aluminum nitride AlN, ε$_{biax}$ = -4.5% in the (11$\bar{2}$0) plane
functional: PBE
theoretical band gap: 4.24 eV
lab value: unstrained AlN (adamantine, P63mc): band gap 6.2 eV (300 K)

ZrSnS4, sheet, +2.4% uniaxial strain in its plane, at right angles to a shortest lattice vector, other dimensions held
functional: HSE06@PBE
theoretical band gap: 1.15 eV

Li4RuIrO6 (C2)
functional: HSE06
theoretical band gap: 0.82 eV

hexagonal Ge$_3$As$_4$ (P6$_3$/m)
functional: HSE06
theoretical band gap: 0.00 eV

Ge3SSeTe (P3m1), -2.25% biaxial strain in the (11-20) plane
functional: HSE06@PBE
remark: doubtful: the k-points may have missed a band edge, or a crossing of bands
theoretical band gap: 0.49 eV

beta-MnO$_2$, ε$_{biax}$ = -0.5% in the (100) plane
functional: PBEsol
theoretical band gap: 0.00 eV
lab value: unstrained MnO2 (P42/mnm): band gap 0.26 eV (powder)

trigonal Ge$_5$Si (P3m1), ε$_{biax}$ = +0.75% in the (11$\bar{2}$0) plane
functional: GFN1-xTB (tight binding)
theoretical band gap: 0.17 eV

lead oxide PbO, nanosheet, uniaxial strain of +2.4% in the sheet plane, transverse to the shortest primitive vector
functional: HSE03
theoretical band gap: 3.50 eV

In3Te2S (P-3m1), +1.5% biaxial strain in the (0001) plane
functional: RPBE+D3
theoretical band gap: 0.00 eV

cubic magnesium zinc oxide MgZn$_3$O$_4$ (Pm$\bar{3}$m)
functional: HSE03
theoretical band gap: 2.49 eV
lab value: Mg0.25Zn0.75O (alloy, wurtzite, P63mc): band gap 3.8 eV (film, 300 K, optical absorption)

hexagonal indium sulfide InS (P6$_3$/mmc)
functional: GW (G0W0 from PBE)
theoretical band gap: 1.48 eV
lab value: InS (Pnnm): band gap 1.9 eV (single crystal, 300 K, optical measurements)

1T-HfS$_2$ (P$\bar{3}$m1), ε$_{biax}$ = -2% in the (0001) plane
functional: GW (G0W0 from PBE)
theoretical band gap: 1.59 eV
lab value: unstrained HfS2 (1T layered, P-3m1): band gap 2.0 eV

monoclinic Ru$_2$PS$_2$Br (P2$_1$), (001) in-plane biaxial strain of +2.25%, no out-of-plane cell relaxation
functional: PBE
theoretical band gap: 0.00 eV

tetragonal V$_2$OTeI$_2$ (P4mm), P = 4 GPa
functional: rev-vdW-DF2
theoretical band gap: 0.00 eV

trigonal ZnIn$_6$GeN$_8$ (P3m1)
functional: PBE+D3(BJ)
theoretical band gap: 0.00 eV

monoclinic hafnium zirconium nitride Hf$_5$ZrN$_6$ (P2/m), under +3.38% shear between [010] and [001]
functional: SCAN
theoretical band gap: 0.00 eV